DFT results

tetragonal TlCu2BSe4 (space group #82) by DFT-PBEsol -> average volume per atom 20.7 A^3/atom
rhombohedral Bi4Ga4HgTe (space group #160) by DFT-r2SCAN -> average volume per atom 32.7 A^3/atom
L10 AuCu (space group P4/mmm) by EAM (force field) -> average volume per atom 14.4 A^3/atom; vs experiment: volume = 14.39 Å³/atom (diffraction)
chalcopyrite CdGeP2 (space group I-42d) by DFT-r2SCAN -> average volume per atom 22.5 A^3/atom; vs experiment: volume = 22.15 Å³/atom (diffraction)
Pb3Zn3Te4Se2 (space group P1) by optB88-vdW -> average volume per atom 32.9 A^3/atom
HfNb2N (space group P4/nmm) by DFT-PBEsol -> average volume per atom 14.7 A^3/atom
MnP-type VS by DFT-HSE06 -> average volume per atom 13.3 A^3/atom; vs experiment: volume = 14.11 Å³/atom (diffraction)
triclinic CuC2N2Se2 (space group #2) by r²SCAN+D3(BJ) -> average volume per atom 18.5 A^3/atom
orthorhombic KRb2CsF4 (space group #44) by PET-MAD-S 1.6 (machine-learned potential) -> average volume per atom 23.5 A^3/atom
tetragonal Ni2RuW (space group #139) by DFT-r2SCAN -> average volume per atom 12.5 A^3/atom
trigonal TeAsCl (space group #156) by BEEF-vdW -> average volume per atom 29.3 A^3/atom
orthorhombic Mo2NbHfC4 (space group #65) by PET-MAD-S 1.6 (machine-learned potential) -> average volume per atom 11.0 A^3/atom